Simulation summary

Within G0W0 from r2SCAN, tetragonal BPSe4 (I-4, tetragonal) is found to have a smallest direct energy gap from single-shot GW with r²SCAN orbitals and eigenvalues of 2.85 eV and a G₀W₀/r²SCAN gap difference E_g(direct) − E_g(fundamental) of 0.59 eV.
MgCdF4 (P2/c) was studied in G0W0 from r2SCAN, where its smallest direct energy gap from single-shot GW with r²SCAN orbitals and eigenvalues equals 8.71 eV and its G₀W₀/r²SCAN gap difference E_g(direct) − E_g(fundamental) equals 0.32 eV.
Within G0W0 from r2SCAN, cubic K2PtF6 (potassium platinum fluoride) (Fm-3m, cubic) is found to have a smallest direct energy gap from single-shot GW with r²SCAN orbitals and eigenvalues of 7.21 eV and a G₀W₀/r²SCAN gap difference E_g(direct) − E_g(fundamental) of 0.00 eV.
Within G0W0 from r2SCAN, gamma-AlO(OH) (Cmc2_1, orthorhombic) is found to have a smallest direct energy gap from single-shot GW with r²SCAN orbitals and eigenvalues of 8.93 eV and a G₀W₀/r²SCAN gap difference E_g(direct) − E_g(fundamental) of 0.00 eV.
In experiments on NdGaO3 (Pnma), the smallest direct gap is 6.29 eV (generalized ellipsometry). Within G0W0 from r2SCAN, orthorhombic NdGaO3 (remark: 4f levels left out) is found to have a smallest direct energy gap from single-shot GW with r²SCAN orbitals and eigenvalues of 6.21 eV and a G₀W₀/r²SCAN gap difference E_g(direct) − E_g(fundamental) of 0.12 eV.
triclinic BPSe2S2 (P1, triclinic) was studied in G0W0 from r2SCAN, where its smallest direct energy gap from single-shot GW with r²SCAN orbitals and eigenvalues equals 3.29 eV and its G₀W₀/r²SCAN gap difference E_g(direct) − E_g(fundamental) equals 0.30 eV.
cubic Ba2HfSiO6 (Fm-3m, cubic) was studied in G0W0 from r2SCAN, where its smallest direct energy gap from single-shot GW with r²SCAN orbitals and eigenvalues equals 6.35 eV and its G₀W₀/r²SCAN gap difference E_g(direct) − E_g(fundamental) equals 0.00 eV.
orthorhombic Al4CO4 (Cmc2_1, orthorhombic) (start: r²SCAN) was studied in G0W0 from r2SCAN, where its smallest direct energy gap from single-shot GW with r²SCAN orbitals and eigenvalues equals 6.40 eV and its G₀W₀/r²SCAN gap difference E_g(direct) − E_g(fundamental) equals 0.14 eV.